Computed values

We ran r2SCAN+rVV10 on the zinc beryllium selenide Zn₄Be₁₆Se₁₉ (space group No. 82) and found that its average volume per atom is 17.6 A^3/atom.

We ran r2SCAN on the Li-Ir-Al compound LiIrAl₂ (space group No. 225) and found that its average volume per atom is 13.5 A^3/atom. Experiment gives it a volume of 13.54 Å³/atom (diffraction).

We ran r2SCAN on the thallium titanium oxide Tl₂Ti₂O₅ (space group No. 12) and found that its average volume per atom is 16.2 A^3/atom.

When the hafnium gallium tin boride Hf₂GaSnB₂ (space group No. 44) is calculated with r2SCAN, the average volume per atom is 15.6 A^3/atom.

We ran r2SCAN on the yttrium hafnium nitride Y₂HfN₃ (space group No. 166) and found that its average volume per atom is 13.4 A^3/atom.

When Zn₄Se₃Br₂ (space group No. 119) is calculated with r2SCAN+rVV10, the average volume per atom is 24.5 A^3/atom.

When ScGeSe (space group P-3m1) is calculated with HSE06+D3, the average volume per atom is 22.0 A^3/atom.

When the scandium titanium nitride ScTi₈N₉ (space group No. 139) is calculated with r2SCAN, the average volume per atom is 9.7 A^3/atom.

When the Ir-Pt-Zn-Al compound IrPtZnAl (space group No. 216) is calculated with r2SCAN, the average volume per atom is 13.8 A^3/atom.

When TlRh15(BO3)16 (space group R-3) is calculated with B3LYP, the average volume per atom is 9.4 A^3/atom.

When the lead zirconium nitride Pb₂Zr₁₁N₁₀ (space group No. 12) is calculated with r2SCAN, the average volume per atom is 14.1 A^3/atom.

When MgMnTeO₆ (space group No. 149) is calculated with r2SCAN+U, the average volume per atom is 10.8 A^3/atom.

We ran HSE06 on monoclinic HfO₂ and found that its average volume per atom is 11.6 A^3/atom. As measured, it has a volume of 11.53 Å³/atom (diffraction).

We ran HSE06 on the strontium zinc nitride SrZn₂N₂ (space group No. 62) and found that its average volume per atom is 13.2 A^3/atom.

We ran r2SCAN on Sc₂Zr₇O₂N₈ (space group No. 166) and found that its average volume per atom is 12.0 A^3/atom.

When trigonal Ge₂Sb₂Te₅ is calculated with r2SCAN+rVV10, the average volume per atom is 30.0 A^3/atom.

We ran r2SCAN on U₂Zr₇C₅N₄ (space group No. 71) and found that its average volume per atom is 13.1 A^3/atom.

When Hf₃GeN₂ (space group No. 194) is calculated with r2SCAN+rVV10, the average volume per atom is 13.8 A^3/atom.

When Hf4Ta4C7 (space group R3m) (no spin) is calculated with r2SCAN, the average volume per atom is 12.4 A^3/atom.

When the Ti-Co-Al compound Ti₂CoAl₃ (space group No. 115) is calculated with r2SCAN, the average volume per atom is 14.8 A^3/atom.

When the Zr-Os-Hg compound Zr₃Os₂Hg₂ (space group No. 146) is calculated with r2SCAN, the average volume per atom is 19.1 A^3/atom.

When the praseodymium ruthenium germanide Pr₂Ru₃Ge₅ (space group No. 128) is calculated with PBEsol, the average volume per atom is 17.8 A^3/atom. Experiment gives Pr2Ru3Ge5 (P4/mnc) a volume of 17.77 Å³/atom (298 K, diffraction).

When LiLaAg₁₅Ga₈Al₇Se₃₂ (space group No. 3) is calculated with HSEsol, the average volume per atom is 24.4 A^3/atom.

When the titanium ruthenium arsenide Ti₄Ru₇As₆ (space group No. 229) is calculated with revTPSS, the average volume per atom is 14.7 A^3/atom.